DFT results

We ran SCAN+rVV10 on Cl1 Fe1 K1 O6 (space group P312, No. 149) (at 5 GPa) and found that its average volume per atom is 12 Å3/atom. We ran DFT-HSE06 on Al2 Ge1 S1 (space group I4̄2d, No. 122) (at 4 GPa) and found that its CBM effective mass is 0.30 mₑ. When Ir1 Mn2 (space group C2/m, No. 12) (at 6 GPa) is calculated with DFT-r2SCAN, the longest Mn bond length in the first coordination shell is 2.722 Å and the change in cell volume is -1.748 %. We ran PET-OMat-S (machine-learned potential) on Al6 Cr1 Ti1 (space group P4/mmm, No. 123) and found that its enthalpy of formation is -0.3 eV per atom. We ran DFT-HSE06 on Bi1 Sb1 Sc2 (space group P6₃/mmc, No. 194) and found that its average DOS within approximately ±0.4 eV of the Fermi level is 0.158 states/eV per atom. When Cd3 In1 (space group Pm3̄m, No. 221) (+1.6% biaxial strain in the (001) plane) is calculated with SevenNet-l3i5 (machine-learned potential) (remark: without LO-TO splitting), the top zone-centre optical mode is 78 1/cm. We ran DFT-HSE06 on rhombohedral copper scandium oxide and found that its calculated E_g^dir is 3.684 eV. Measurements on CuScO2 (R-3m) find an optical gap of 3.88 eV (3-layer polytype, powder, UV-vis absorption spectra). When Mg1 Pb3 Sn1 Te5 (space group R3m, No. 160) is calculated with MACE-MPA-0 (machine-learned potential) (remark: without LO-TO splitting), the top zone-centre optical mode is 199 1/cm. We ran N12 on Fe1 Ir4 (space group R3̄m, No. 166) and found that its average DOS within approximately ±0.2 eV of the Fermi level is 1.078 states/eV per atom, its spin polarisation of the electronic states near the Fermi level is -3.96 % and its maximum local spin moment is 2.252 Bohr magnetons. We ran DFT-r2SCAN on Cd3 Pb1 S2 Te2 (space group Pm, No. 6) and found that its calculated E_g^dir is 0.838 eV. When Br6 Cs1 K1 U1 (space group F4̄3m, No. 216) is calculated with DFT-PBEsol (remark: doubtful), the average DOS within approximately ±0.2 eV of the Fermi level is 1.118 states/eV per atom and the spin polarisation of the electronic states near the Fermi level is 100 %. We ran PBEsol+DMFT on Al3 Hf2 Mn4 (space group P3̄m1, No. 164) (on the lattice of Ti2Mn4Al3) and found that its highest long-lived on-site d-electron moment in the paramagnetic (PM) phase is 1.022 Bohr magnetons, its instantaneous d-shell moment (maximum over sites) is 2.083 Bohr magnetons and its mass enhancement m*/m is 1.960. When SrO6Br2 (space group C2/c) is calculated with PBE0 (remark: without LO-TO splitting), the top zone-centre optical mode is 864 1/cm. When RhNiCu3Al5 (space group P4mm) (+2% biaxial strain in the (100) plane, other dimensions held) is calculated with DFT-HSE06, the average DOS within approximately ±0.2 eV of the Fermi level is 0.244 states/eV per atom, the total energy per atom referenced to zero strain is 8.785 meV per atom and the half-trace of the in-plane stress tensor (compression negative) is 5.293 GPa. We ran DFT-PBEsol on FeCoNi2B4 (space group Pm) and found that its average DOS within approximately ±0.2 eV of the Fermi level is 0.427 states/eV per atom. We ran r²SCAN+rVV10 on Fe2 Ni9 Pb1 (space group P4/mmm, No. 123) and found that its average volume per atom is 12 Å3/atom. When CsRb3Gd4S8 (space group R-3m) is calculated with HSE12, the reciprocal of the direction-averaged inverse hole effective mass is 0.530 mₑ, the G_H is 26.87 GPa, the VRH Young's modulus is 66.95 GPa, the C11 is 86.82 GPa, the C12 is 24.04 GPa and the C13 is 23.65 GPa. When La2 Mn4 Sn4 Y1 (space group Immm, No. 71) (at 2 GPa) is calculated with DFT-r2SCAN (remark: not the ground state), the longest Y bond length in the first coordination shell is 3.227 Å and the change in cell volume is -2.936 %. We ran DFT-HSE06 on W4Ag (space group I4/m) and found that its average volume per atom is 16 Å3/atom. We ran DFT-PBEsol on Co2 Mn1 Sn1 (space group Fm3̄m, No. 225) (+1% uniaxial strain along [110]) and found that its orbital contribution to the magnetic moment of the most magnetic element is 0.019 Bohr magnetons, its total energy per atom referenced to zero strain is 0.859 meV per atom and its uniaxial normal stress (compression negative) is 2.270 GPa. We ran DFT-r2SCAN on CaBiSe2Br (space group C2/m) and found that its average volume per atom is 31 Å3/atom. We ran MS-PBEl on Hf1 O7 Sn1 Sr3 (space group I4mm, No. 107) (on the lattice of Ca3HfSnO7) and found that its calculated E_g^dir is 4.505 eV. We ran DFT-PBEsol on Al3 Co1 Cu3 Pt1 (space group P4mm, No. 99) (on the lattice of CoPtNi3Al3) and found that its bulk modulus K is 213 GPa. We ran MS0 on Co2 Fe1 Hf3 (space group P4/mmm, No. 123) (remark: doubtful: it includes the strain energy of another functional's geometry) and found that its enthalpy of formation is -0.6 eV per atom.